Computed values

| crystal | space group | system | lab value | theory | remark | work function [eV] |
|---|---|---|---|---|---|---|
| (110) Li₂AgCd surface | F-43m | 11.4 Å slab | - | r2SCAN+D3(BJ) | - | 3.72 |
| TiSnSSe₃ | - | substitutional arsenic on the sulfur site (AsS) in a sheet, 1 out of 6 | - | r2SCAN | doubtful | 5.45 |
| (11-20) alpha-molybdenum diboride surface | - | 13.6 Å slab | - | r2SCAN | - | 5.26 |
| (010) Hf₄ZrN₅ surface | Immm | 9.1 Å slab | - | PBE | - | 2.21 |
| NbSe2 | P63/mmc | sheet, 3 layers | NbSe2 (P63/mmc): work function 5.9 eV | LDA | - | 5.83 |
| LaBi3 | Pm-3m | (111) surface, 11.6 Å film | - | vdW-DF2 | - | 3.98 |
| Ti2SiGe | C2/m | (010) surface, 7.3 Å film | - | r2SCAN+SOC | - | 4.01 |
| marcasite-type RuAs2 | Pnnm | (100) surface, 8.1 Å film | - | PBE | - | 4.70 |
| (10-10) BaMg₂ surface | P6₃/mmc | 5.6 Å slab | - | LDA | - | 2.68 |
| (001) bcc niobium surface | - | 6.6 Å slab | work function 4.02 eV (bcc, single crystal, (001) face) | r2SCAN | - | 3.61 |
| BN | - | (110) film, about 9 Å thick, with In for the outermost B | - | PBE | - | 4.06 |
| B₂CTe | P3m1 | sheet, 3L | - | r2SCAN | doubtful | 2.97 |
| (11-20) SnGe surface | P6₃/mmc | 8.2 Å slab | - | r2SCAN | - | 4.53 |
| Sn3SiGeC3 | P3m1 | sheet, 1 layer | - | vdW-DF2 | doubtful | 4.06 |
| C40 TaSi2 | P6422 | (0001) surface, 8.7 Å film | TaSi2 (P6222): work function 4.71 eV (298 K) | PBE | - | 4.18 |
| (010) Ni₂GaBi surface | Pmc2₁ | 6.0 Å slab | - | RPBE | - | 3.63 |
| (100) WMoN₂ surface | Imm2 | 5.7 Å slab | - | PBE | - | 4.43 |
| (001) ReSTe surface | F-43m | 10.2 Å slab | - | PBE | - | 4.62 |
| Hf3As2S3 | P-62m | (10-10) surface, 12.3 Å film | - | r2SCAN | - | 4.41 |
| (11-20) AgAl₃ surface | P-6m2 | 4.3 Å slab | - | r2SCAN | - | 4.46 |
| (11-20) ScTe₂Sb₃Se surface | R3m | 10.4 Å slab | - | r2SCAN+D3(BJ)-ATM | - | 4.24 |
| vanadium disilicide (VSi₂) | - | (0001) film, thickness ≈ 10 Å, Nb substituted for the outermost V | - | LDA | doubtful | 4.02 |
| Sn₃S₄Se₂ | - | substitutional chlorine on the sulfur site (ClS) (site 2 of 4) in a sheet, 1 out of 12 | - | PBE | doubtful | 5.27 |
| Rb2O | R-3m | (11-20) surface, 10.7 Å film | - | PBEsol | - | 2.20 |